When the Fe<sub>Ru</sub> defect (next to 4 Ni, 4 Ru and 4 Zr) in ScZrRu<sub>3</sub>Ni<sub>3</sub> [P-4m2] (16.7% Fe doping) is calculated with RPBE, the electronic density of states near the Fermi level (within about 0.4 eV) is 1.055 states/eV per atom, the spin polarization near the Fermi level is -0.05 %, the total magnetic moment per cell is 1.797 μ_B and the largest atomic spin magnetic moment is 2.079 μ_B.
We ran DFT (PBE) on the Ga<sub>Sn</sub> defect in SnGe<sub>7</sub> [Pmm2] (1/4 substitution) and found that its electronic density of states near the Fermi level (within about 0.4 eV) is 0.114 states/eV per atom.
When the P<sub>C</sub> defect in titanium carbide [P6<sub>3</sub>/mmc] (1/16 substitution) is calculated with DFT (PBE), the electronic density of states near the Fermi level (within about 0.4 eV) is 0.192 states/eV per atom.
When the Sb<sub>Si</sub> defect (site 4 of 4) in ZrTiSi<sub>4</sub> [Amm2] (1/20 substitution) is calculated with DFT (PBEsol), the electronic density of states near the Fermi level (within about 0.4 eV) is 0.321 states/eV per atom.
We ran DFT (r2SCAN) on the Pb<sub>Ta</sub> defect (site 1 of 2) in TaNbC<sub>2</sub> [P-6m2] (1/9 substitution) and found that its electronic density of states near the Fermi level (within about 0.4 eV) is 0.385 states/eV per atom.
When Hf2TiN3 [P2/m] is calculated with DFT (PBE), the electronic density of states near the Fermi level (within about 0.4 eV) is 0.376 states/eV per atom.
In the lab, InMnO3 (hexagonal manganite, P63cm) shows an ordered moment of 3.25 μB (for Mn, 1.5 K, neutron powder diffraction). When InMnO<sub>3</sub> [P6<sub>3</sub>/mmc] is calculated with DFT (PBEsol) (remark: not the ground state), the electronic density of states near the Fermi level (within about 0.4 eV) is 0.167 states/eV per atom, the spin polarization near the Fermi level is -2.74 % and the largest atomic spin magnetic moment is 2.981 μ_B.
When the neutral Ir<sub>W</sub> defect (site 2 of 2) in W<sub>2</sub>RuIrO<sub>8</sub> [Cmm2] (simulation box of 24 atoms) is calculated with DFT (PBEsol) (remark: doubtful: the average over energy may be far from the value at the Fermi level itself, and can even change the other way), the electronic density of states near the Fermi level (within about 0.4 eV) is 0.304 states/eV per atom.
We ran DFT (LDA) on the Nb<sub>V</sub> defect in Pt2Mo-type VNi<sub>2</sub> [Immm] (doped with 20% niobium and biaxially strained by -0.5% in the (100) plane) and found that its electronic density of states near the Fermi level (within about 0.4 eV) is 0.847 states/eV per atom.
When Co<sub>2</sub>NiSi<sub>6</sub> [P-3m1] is calculated with DFT (r2SCAN), the electronic density of states near the Fermi level (within about 0.4 eV) is 0.223 states/eV per atom.
We ran DFT (r2SCAN) on the Mg<sub>Ga</sub> defect in In<sub>2</sub>GaSb<sub>3</sub> [P3m1] (1/4 substitution) and found that its electronic density of states near the Fermi level (within about 0.4 eV) is 0.165 states/eV per atom.
We ran DFT (PBE) on a sheet of SnGeTe<sub>3</sub>Se and found that its electronic density of states near the Fermi level (within about 0.4 eV) is 0.635 states/eV per atom.
We ran DFT (r2SCAN) on the neutral V<sub>N</sub> defect (site 2 of 2) in TaNbN [P31m] (simulation box of 27 atoms) and found that its electronic density of states near the Fermi level (within about 0.4 eV) is 0.432 states/eV per atom.
We ran DFT (PBE) on the Mo<sub>Nb</sub> defect in Ti<sub>2</sub>NbN<sub>3</sub> [I4/mmm] (1/5 substitution) and found that its electronic density of states near the Fermi level (within about 0.4 eV) is 0.427 states/eV per atom.
When Ge<sub>3</sub>Bi<sub>2</sub>Te<sub>6</sub> [Cm] is calculated with rVV10, the electronic density of states near the Fermi level (within about 0.4 eV) is 0.208 states/eV per atom.
We ran LAK on the neutral C<sub>i</sub> defect in face-centered cubic magnesium (simulation box of 27 atoms) and found that its electronic density of states near the Fermi level (within about 0.4 eV) is 0.368 states/eV per atom.
We ran DFT (PBE) on the N<sub>O</sub> defect (next to 3 Ta) in Na<sub>2</sub>ZnTaO<sub>4</sub> [P-6m2] (25% N doping) and found that its electronic density of states near the Fermi level (within about 0.4 eV) is 0.120 states/eV per atom.
When MgAl<sub>3</sub>B<sub>8</sub> [Pmmm] is calculated with DFT (PBE), the electronic density of states near the Fermi level (within about 0.4 eV) is 0.101 states/eV per atom.
We ran r2SCAN+rVV10 on NbVO<sub>4</sub> [Cmmm] (remark: doubtful: the run may have ended in a false, metastable or unconverged electronic or spin state) and found that its electronic density of states near the Fermi level (within about 0.4 eV) is 0.388 states/eV per atom and its spin polarization near the Fermi level is 91.96 %.
We ran DFT (r2SCAN) on the Ti<sub>Zr</sub> defect in WC-type zirconium monotelluride (25% Ti doping) and found that its electronic density of states near the Fermi level (within about 0.4 eV) is 0.310 states/eV per atom.
We ran DFT (PBEsol) on the Hf<sub>W</sub> defect in WMo<sub>2</sub>C<sub>3</sub> [P-6m2] (1/4 substitution) and found that its electronic density of states near the Fermi level (within about 0.4 eV) is 0.285 states/eV per atom.
We ran DFT (r2SCAN) on the W<sub>Mo</sub> defect (6-fold site) in HfMoCN [P3] (1/9 substitution) and found that its electronic density of states near the Fermi level (within about 0.4 eV) is 0.284 states/eV per atom.
When the neutral Al<sub>Nb</sub> defect in NbWAl<sub>6</sub> [Cmmm] (simulation box of 32 atoms) is calculated with LAK, the electronic density of states near the Fermi level (within about 0.4 eV) is 0.301 states/eV per atom.
We ran DFT (PBE) on the P<sub>S</sub> defect (4-fold site) in AgTaS<sub>3</sub> [Cmcm] (8.33% P doping) and found that its electronic density of states near the Fermi level (within about 0.4 eV) is 0.182 states/eV per atom.